Computed values

formula & symmetry & case & functional & remark & result & experimental value \\
\hline
Pb$_2$MgSnSe$_4$ & P2/m, monoclinic & - & GGA-PBEsol & - & theoretical band gap 0.00 eV & - \\
Au2Al & C2/m & - & r²SCAN & - & lowest optical phonon at the zone centre (negative if imaginary) 49.28 cm⁻¹ & - \\
Sc3CuAl2 & P4/mmm & - & HSE & without LO-TO splitting & highest zone-center phonon 287 cm-1 & - \\
TiNi2 & Fd-3m & - & HSE & - & volume 12.2 Å³/atom & - \\
orthorhombic tridymite (silicon dioxide) & C222$_1$, orthorhombic & +2% biaxial strain in the (100) plane, other dimensions held & HISS & - & theoretical smallest direct gap 8.238 eV & unstrained SiO2 (P42/mnm): optical gap = 8.75 eV (single crystal, 290 K, optical absorption threshold) \\
NbRhAu & I4mm & - & PET-OMat-S (machine-learned potential) & - & lowest optical phonon at the zone centre (negative if imaginary) 120.9 cm⁻¹ & - \\
Ca$_2$Rh$_3$Ni & R$\bar{3}$m, rhombohedral & +1% uniaxial strain along [1-100] & PET-OMat-S (machine-learned potential) & without LO-TO splitting & highest zone-center phonon 250 cm-1 & - \\
CaScLi$_2$Ga$_2$ & P$\bar{3}$m1, trigonal & on the lattice of CaScCu2Ga2 & GGA-PBEsol & - & lowest optical phonon at the zone centre (negative if imaginary) 119.2 cm⁻¹ & - \\
indium(III) phosphate & I$\bar{4}$, tetragonal & - & WC & without LO-TO splitting & highest zone-center phonon 984 cm-1 & - \\
Pd3In & Pm-3m & - & sX-LDA & - & theoretical band gap 0.00 eV & - \\
CaRhSiN & P4/nmm & - & LDA & - & volume 15.1 Å³/atom & - \\
Sn$_4$S$_2$Se$_5$Te & P3m1, trigonal & - & r2SCAN+rVV10 & - & volume 26.2 Å³/atom & - \\